Formula; Space group; System; Functional; Remark; Result; measured
NaGeI3; P21/m; -; DFT (LDA); -; calculated smallest direct gap 2.282 eV; -
monoclinic Ba2Al4AsP3; P2_1, No. 4; -0.5% strain applied along the [100] axis; DFT (PBE); doubtful: the k-points may have missed a band edge, or a crossing of bands; calculated band gap 1.04 eV; -
monoclinic ordered TiSi0.5Ge0.5; C2/m, No. 12; -; DFT (PBEsol); -; "lattice constant a 4.365 Å; lattice constant b 3.639 Å; lattice constant c 7.523 Å; density 5.478 g/cm³; mean distance to the nearest neighbour 2.593 Å; β of the conventional cell 94.83 °"; -
trigonal ZrSSe; P3m1, No. 156; -; PBE+D3(BJ); -; bulk modulus 37 GPa; -
ThPd2Si2; I4/mmm; +2.4% biaxial strain in the (001) plane; AM05; -; "density of states within about 0.2 eV of the Fermi level 0.427 states/eV per atom; energy relative to the unstrained cell 11.64 meV/atom; mean in-plane stress, positive in tension 4.261 GPa"; -
K2NiF4-type Sr2SnO4; I4/mmm, No. 139; -; CHGNet 0.3.0 (machine-learned potential); -; lowest optical phonon at the zone centre (negative if imaginary) 48.42 cm⁻¹; -
rhombohedral InGaO3; R32, No. 155; (10-10)-plane biaxial strain: -2.25%; CHGNet 0.3.0 (machine-learned potential); -; "energy relative to the unstrained cell 7.323 meV/atom; mean in-plane stress, positive in tension -4.628 GPa"; -
A15 V3Sn; -; (001)-plane biaxial strain: +1%; BLYP; -; density of states within about 0.2 eV of the Fermi level 1.475 states/eV per atom; -
trigonal NbW3S2Se6; P3m1, No. 156; (0001)-plane biaxial strain: +3.6%; rev-vdW-DF2; -; "density of states within about 0.4 eV of the Fermi level 0.234 states/eV per atom; energy relative to the unstrained cell 33.82 meV/atom; mean in-plane stress, positive in tension 7.228 GPa"; -
tetragonal Pb2ZrSnO6; P4/mmm, No. 123; -; DFT (PBE); without LO-TO splitting; top optical phonon 715 cm-1; -
orthorhombic FeB4; Pnnm, No. 58; -; rev-vdW-DF2; -; calculated band gap 0.00 eV; band gap 0 eV (a metal, no gap)
tetragonal BaSnHf2O6; P4/mmm, No. 123; external pressure of 5 GPa; GLLB-SC; -; calculated band gap 5.25 eV; -